Computed values

We ran r2SCAN meta-GGA on BaNi2As2O8 (R-3) and found that its lattice constant a is 4.947 Å and its unit-cell edge length c is 23.72 Å. Experimentally, it has a = 4.94, c = 23.43 Å (rhombohedral honeycomb layered, hexagonal setting).

We ran r2SCAN meta-GGA on K2NaCrH6 (Fm-3m, no. 225) and found that its lattice constant a is 8.093 Å.

When a titanium-on-zirconium substitution (site 3 of 3) in Zr5C3N2 (C2/m, no. 12) (1 of 15 replaced) is calculated with r2SCAN meta-GGA, the lattice constant a is 5.683 Å, the lattice constant b is 3.283 Å, the unit-cell edge length c is 13.56 Å, the avg. dopant–NN distance (6 neighbors) is 2.266 Å and the relative change in mean atomic volume is -1.302 %.

We ran r2SCAN meta-GGA on a titanium-on-ruthenium substitution in B20 RuGe (1 of 16 replaced) and found that its lattice constant a is 4.861 Å, its avg. dopant–NN distance (13 neighbors) is 2.778 Å and its relative change in mean atomic volume is 0.453 %.

When a gold-on-platinum substitution (site 1 of 4) in Pt2Ag (P3, no. 143) (1 of 24 replaced) is calculated with r2SCAN meta-GGA, the lattice constant a is 5.599 Å, the unit-cell edge length c is 7.000 Å, the avg. dopant–NN distance (12 neighbors) is 2.822 Å and the relative change in mean atomic volume is 0.358 %.

When Sb substituting for Si in YSi2 (P6/mmm) (1 in 24) is calculated with r2SCAN meta-GGA, the lattice constant a is 4.119 Å, the unit-cell edge length c is 3.994 Å, the avg. dopant–NN distance (3 neighbors) is 2.643 Å and the relative change in mean atomic volume is 2.582 %.

When Zn substituting for Ti in TiSi2 (P3212) (1 in 9) is calculated with r2SCAN meta-GGA, the lattice constant a is 4.711 Å, the unit-cell edge length c is 6.564 Å, the avg. dopant–NN distance (10 neighbors) is 2.750 Å and the relative change in mean atomic volume is 0.434 %.

When MoAl5 (P6_322, no. 182) is calculated with r2SCAN meta-GGA, the lattice constant a is 4.874 Å and the unit-cell edge length c is 8.827 Å. In the lab, it shows a = 4.912, c = 8.86 Å (diffraction).